First-principles data

1. ordered Cs0.6Li0.4I in Imm2: r2SCAN+rVV10 volume 40.8 Å³/atom
2. Al4Ru5Zr in P4/mmm: r²SCAN volume 14.1 Å³/atom
3. vivianite-type Mg3(PO4)2·8H2O: r2SCAN+rVV10 volume 7.8 Å³/atom
4. Ag4Br8Sr in R-3m: r2SCAN+rVV10 volume 29.8 Å³/atom
5. La2N4Pu in Pbam: r²SCAN volume 16.0 Å³/atom
6. La2N4PaTh in P2/m: r²SCAN volume 17.3 Å³/atom
7. Ag2SrZn9 in R-3m: r²SCAN volume 16.4 Å³/atom
8. Tb2B2C3 in Cmmm: r²SCAN volume 11.8 Å³/atom
9. ordered Ba3As1.5P0.5 in P2_1/c: r2SCAN+rVV10 volume 40.0 Å³/atom
10. La2CdIrO6 in P21/c: r²SCAN volume 13.6 Å³/atom
11. ordered Hf0.5Ti0.5O2 in P1: r²SCAN volume 11.2 Å³/atom
12. AsGaSc4Te2 in P2/m: r²SCAN volume 23.2 Å³/atom
13. MnNi2Pt6 in C2/m: r²SCAN volume 14.3 Å³/atom
14. PHS2 in Pna21: r2SCAN+rVV10 volume 19.5 Å³/atom
15. mercury sulfide in Fddd: r2SCAN+rVV10 volume 33.8 Å³/atom [experimental value: HgS (F-43m): volume 25.05 Å³/atom (diffraction)]
16. LuNbO6Ra2 in Fm-3m: r²SCAN volume 15.2 Å³/atom
17. Ti4CBi2N in P-3m1: r²SCAN volume 15.7 Å³/atom
18. Cl5HgKMg in C2/c: r2SCAN+rVV10 volume 26.5 Å³/atom
19. Tm3AuO6 in P-1: r²SCAN volume 12.9 Å³/atom
20. Pd6PtTi2 in C2/m: r²SCAN volume 14.9 Å³/atom
21. GaPd7 in Fm-3m: r²SCAN volume 14.8 Å³/atom
22. F4LiOV in P2_1/c: r²SCAN volume 11.2 Å³/atom
23. SiC6N4H8F6 in Cmmm: r2SCAN+rVV10 volume 9.0 Å³/atom [experimental value: volume 9.47 Å³/atom (293 K, diffraction)]
24. SeTe3 in Im-3m: r2SCAN+rVV10 volume 29.4 Å³/atom